Calculated properties

Within PBE0, a N dopant on an O site (site 5 of 6) in monoclinic O4 Si1 Sn1 (P2) (8.33% N) (remark: doubtful) is found to have a calculated largest spacing between adjacent energy levels near the Fermi level of 3.194 eV.

A neutral vacancy on the Li sublattice (site 3 of 3) in orthorhombic Br1 Cl4 Li5 (Immm) (30-atom cell) was studied in PBEsol, where its calculated largest spacing between adjacent energy levels near the Fermi level equals 5.728 eV and its calculated HOMO-LUMO gap equals 0.000 eV.

A neutral vacancy on the Sb sublattice in trigonal barium metaantimonate (P-31m) (27-atom cell) was studied in HSE06@PBE, where its calculated largest spacing between adjacent energy levels near the Fermi level equals 1.875 eV, its calculated HOMO-LUMO gap equals 1.471 eV, its net spin magnetization integrated over the cell equals 5 μ_B and its maximum atom-resolved spin moment equals 0.414 μ_B.

A neutral vacancy on the N sublattice (next to 4 Al) in hexagonal Al2 N3 Sc1 (P6₃mc) (48-atom cell) was studied in r2SCAN+rVV10, where its calculated largest spacing between adjacent energy levels near the Fermi level equals 2.400 eV and its calculated HOMO-LUMO gap equals 0.000 eV.

Within PBEsol, a neutral vacancy on the Fe sublattice in rhombohedral Al1 Fe1 La2 O6 (R-3) (40-atom cell) is found to have a calculated largest spacing between adjacent energy levels near the Fermi level of 0.690 eV.

Within HSE06, PdAs2 (C2/c) is found to have a calculated largest spacing between adjacent energy levels near the Fermi level of 1.008 eV and a calculated HOMO-LUMO gap of 1.008 eV.

monoclinic Ge1 Si7 (Pm) was studied in PBEsol0, where its calculated largest spacing between adjacent energy levels near the Fermi level equals 1.463 eV and its calculated HOMO-LUMO gap equals 1.463 eV.

Neutral interstitial Br in tetragonal strontium hydride bromide (P4/nmm) (24-atom cell) was studied in AM05 (remark: doubtful: a label or description may not fit the structure that was computed), where its calculated largest spacing between adjacent energy levels near the Fermi level equals 2.596 eV and its calculated HOMO-LUMO gap equals 0.499 eV.

Ga2TeSe (P3m1) was studied in HSE06@PBE, where its calculated largest spacing between adjacent energy levels near the Fermi level equals 0.646 eV and its calculated HOMO-LUMO gap equals 0.646 eV. As measured, GaTe0.5Se0.5 (alloy, monoclinic, C2/m) has a band gap of 1.8 eV (nanostructure, photoluminescence).

Zn3SeTe2 (Cmc21) was studied in HSE06@PBE, where its calculated largest spacing between adjacent energy levels near the Fermi level equals 1.768 eV and its calculated HOMO-LUMO gap equals 1.768 eV.

Within r2SCAN0, a vanadium dopant on a Zn site in orthorhombic Cd2 Se1 Te2 Zn1 (Imm2) (1 in 5) (remark: doubtful) is found to have a calculated largest spacing between adjacent energy levels near the Fermi level of 2.205 eV.

Within AM05, monoclinic Ge1 Si9 (Cm) is found to have a calculated largest spacing between adjacent energy levels near the Fermi level of 0.516 eV and a calculated HOMO-LUMO gap of 0.516 eV.